orthorhombic ordered SnS$_{0.6}$Se$_{0.4}$ [Imm2]; HSE06 hybrid DFT; theoretical smallest direct gap 0.313 eV
beta-cristobalite silicon dioxide [Fd$\bar{3}$m]; r²SCAN+D3(BJ); volume 17.1 Å³ per atom [observed: volume = 15.04 Å³/atom (diffraction)]
tetragonal ordered Mg$_{0.6}$Zn$_{0.4}$S [I4/mmm]; SevenNet-l3i5 (machine-learned potential); formation energy -1.05 eV per atom
rutile titania, biaxial ε$_∥$ = +2.4%, (100) plane; PET-OMAD-S (machine-learned potential); volume 10.5 Å³ per atom [observed: unstrained TiO2 (P42/mnm): volume = 10.38 Å³/atom (diffraction)]